DFT results

- Be2HgCd2S5 in No. 160: SevenNet-0+D3(BJ) (machine-learned potential) energy of formation -0.6 eV/atom
- Sc2InGaN4 in P3m1, +1.6% uniaxial strain along [0001], other dimensions held: DFT-PBEsol theoretical smallest direct gap 1.349 eV
- MgCd3Te4 in Pmm2, +3.6% shear strain between [001] and [010]: hybrid DFT (HSE06) theoretical band gap 1.8 eV
- ZnCaSi in No. 109: SevenNet-l3i5 (machine-learned potential) (remark: without LO-TO splitting) top optical phonon 317 cm-1
- ZnH2CdO2Cl2 in No. 156: r2SCAN+D4 mean electron mass 0.34 m_e
- LaRh2GaGe in I4mm: hybrid DFT (HSE06) lowest optical phonon at the zone centre (negative if imaginary) 112.4 cm⁻¹
- MoTa2W3 in Cmm2: EAM (force field) (remark: without LO-TO splitting) top optical phonon 239 cm-1
- Pt in No. 225, (111) in-plane biaxial strain of +0.75%: LDA (VWN) density of states within about 0.2 eV of the Fermi level 1.833 states/eV per atom, mean Fermi velocity 4.200 10⁵ m/s, Drude plasma energy (mean over directions) 8.753 eV, Drude plasma energy (in the basal plane) 8.650 eV, Drude plasma energy (along c) 8.956 eV, resistivity times mean free path, ρλ (mean over directions) 3.526 10⁻¹⁶ Ω m²; vs experiment: unstrained Pt (Fm-3m): plasma energy 5.1 eV, plasma energy 5.15 eV (Drude fit by eye to infrared optical constants); unstrained Pt (fcc, Fm-3m): plasma energy 5.15 eV (optical)
- Ga2Li2SeTe3 in No. 5: DFT (r2SCAN) energy of formation -0.8 eV/atom
- Cd3Ga3Bi3SeS2 in Cm: SevenNet-0 (machine-learned potential) lowest optical phonon at the zone centre (negative if imaginary) 30.26 cm⁻¹
- Rh3Hf2Y in No. 123: hybrid DFT (HSE06) density of states within about 0.2 eV of the Fermi level 0.531 states/eV per atom
- PtDySi3 in No. 107: MACE-MPA-0 (machine-learned potential) volume 18 Å³/atom
- SnCa2Ba3S6 in No. 5: DFT-PBEsol lowest optical phonon at the zone centre (negative if imaginary) 63.51 cm⁻¹, mean electronic relative permittivity 6.013, long-wavelength refractive index (mean over directions) 2.452
- Zn2InTi3 in No. 123: DFT (LDA) density of states within about 0.2 eV of the Fermi level 1.003 states/eV per atom
- Hg2GeSiAs4 in I-42m: DFT-PBEsol energy of formation 0.1 eV/atom
- AgAuZr in No. 107: hybrid DFT (HSE06) (remark: doubtful: it includes the strain energy of another functional's geometry) energy of formation -0.3 eV/atom
- AuSnSb2 in Cmmm: PET-OMat-S (machine-learned potential) energy of formation 0.0 eV/atom
- V2Al in I4/mmm: PET-MAD-S 1.6 (machine-learned potential) elastic constant C44 84.25 GPa, Poisson's ratio (Hill average) 0.294, longitudinal speed of sound in a polycrystal 6.836 km/s, transverse speed of sound in a polycrystal 3.691 km/s, elastic Debye temperature 508.1 K
- Co4AsP3SeS3 in No. 146: PET-OMat-S (machine-learned potential) shear modulus (Hill average) 100.4 GPa, Young's modulus (Hill average) 242.6 GPa, elastic constant C11 275.0 GPa, elastic constant C12 73.12 GPa, elastic constant C13 77.73 GPa, elastic constant C33 239.0 GPa
- PtMoNb2 in No. 225: TM energy of formation -0.2 eV/atom
- InSc2YN4 in No. 123: PET-MAD-S 1.6 (machine-learned potential) (remark: without LO-TO splitting) top optical phonon 525 cm-1
- TlLi2I3 in No. 115, under 4 GPa pressure: DFT-PBEsol theoretical smallest direct gap 3.121 eV
- Cu2ZnGeSe3Te in Cm: PBEsol+D3(BJ) theoretical band gap 0.0 eV
- AuPdCa in No. 74: r2SCAN+rVV10+SOC theoretical band gap 0.0 eV